According to SG4, C2 N2 Ta1 Ti3 in R-3m (remark: doubtful: it includes the strain energy of another functional's geometry) has an enthalpy of formation of -1.35 eV per atom. At the HSE06 level, Al2 C2 Mo1 in P-6m2 (remark: doubtful: it includes the strain energy of another functional's geometry) shows an enthalpy of formation of 0.19 eV per atom. According to PBEsol, Fe2PtNi3 in P4/mmm (-1.6% biaxial strain in the (001) plane) has a net magnetic moment μ of 1.20 Bohr magnetons per atom. According to GAM, Rb2Li4UO6 in P-3m1 has a calculated smallest valence-to-conduction band gap at the same k-point of 1.914 eV. According to WC, MnP-type IrSi in Pnma (+0.5% biaxial strain in the (001) plane) has an average DOS within approximately ±0.2 eV of the Fermi level of 0.461 states/eV per atom. According to SevenNet-l3i5 (machine-learned potential), Y3O in P6322 has a B0 of 89 GPa. According to HISS, Ga4 La5 in C2/m has an average DOS within approximately ±0.2 eV of the Fermi level of 0.557 states/eV per atom. According to sX-LDA, PbC2O4 in C2/c has a calculated VBM–CBM gap of 4.07 eV. According to r²SCAN, VPd6Au2 in C2/m (+4.5% shear strain between [001] and [010]) has a net magnetic moment μ of 0.21 Bohr magnetons per atom. According to LDA, Ba4Ta2O9 in P63/m (at 8 GPa) has a hole effective mass mh* harmonically averaged over directions of 2.259 m_e. At the M06-SX level, O12 Sn3 Sr1 Ti4 in Amm2 shows a calculated smallest valence-to-conduction band gap at the same k-point of 2.814 eV. According to mBEEF, InTiTe2 in P4/mmm has an atomic volume of 27.4 Å³/atom. At the PBEsol level, Ba1 Hg1 Na1 Sb1 in F-43m (remark: doubtful) shows a mean electronic dielectric constant ε∞ of 21.25 and a static refractive index n(0) averaged over directions of 4.610. According to r²SCAN, Ca2 Li1 O6 Ru1 in I4/m (under uniaxial strain of +1.6% in the [110] direction) has a c lattice constant of 7.843 Å, a mass density of 4.266 g/cm3, an average nearest-neighbor distance of 1.990 Å, a shortest Ca–X distance (X in the first shell) of 2.395 Å, a first-shell Ca bond distance (max.) of 2.661 Å and a mean strain normal to the load axis of -0.436 %. As measured, Co2 Fe1 Ga1 (Fm-3m) has a volume of 11.80 Å³/atom (diffraction). At the HSEsol level, Co2 Fe1 Ga1 in Fm-3m shows an atomic volume of 11.3 Å³/atom. According to rev-vdW-DF2, ordered W0.5Mo0.5Se0.5Te1.5 in P-6m2 has a me* of 0.46 m_e. At the vdW-DF2 level, Co4 Fe1 Pt6 Zn1 in Pmm2 shows an average DOS within approximately ±0.4 eV of the Fermi level of 1.086 states/eV per atom, a spin polarization ratio near the Fermi energy of -44.51 % and a largest atomic spin magnetic moment of 2.747 μ_B. At the MS2 level, MnCu4Hg5 in P4/mmm shows an average DOS within approximately ±0.2 eV of the Fermi level of 0.302 states/eV per atom, a spin polarization ratio near the Fermi energy of -12.29 % and a largest atomic spin magnetic moment of 4.040 μ_B. At the r2SCAN+rVV10 level, Bi4 Si1 Te7 in P-3m1 (+1.5% equibiaxial strain in (0001)) shows a unit cell dimension a of 4.406 Å, a c lattice constant of 24.05 Å, a mass density of 7.218 g/cm3, an average nearest-neighbor distance of 3.063 Å, a shortest Bi–X distance (X in the first shell) of 3.068 Å and a first-shell Bi bond distance (max.) of 3.282 Å. At the AM05 level, V2FeIr3 in Cmmm (remark: doubtful: it includes the strain energy of another functional's geometry) shows an enthalpy of formation of -0.40 eV per atom. According to LDA, Ir1 Mo3 Ta4 in Pmmm (remark: doubtful: it includes the strain energy of another functional's geometry) has an enthalpy of formation of -0.31 eV per atom. At the LDA (VWN) level, Cl2 H1 Y1 in P6_3/mmc (under uniaxial strain of +1% in the [1-100] direction) shows a me* of 0.76 m_e. According to LDA, Mg2AlTaO6 in R3 (on the lattice of Mg2ScTaO6) has a calculated smallest valence-to-conduction band gap at the same k-point of 4.343 eV. According to optB88-vdW, Hf3 S3 Se2 Te1 in P3m1 has a calculated VBM–CBM gap of 0.00 eV.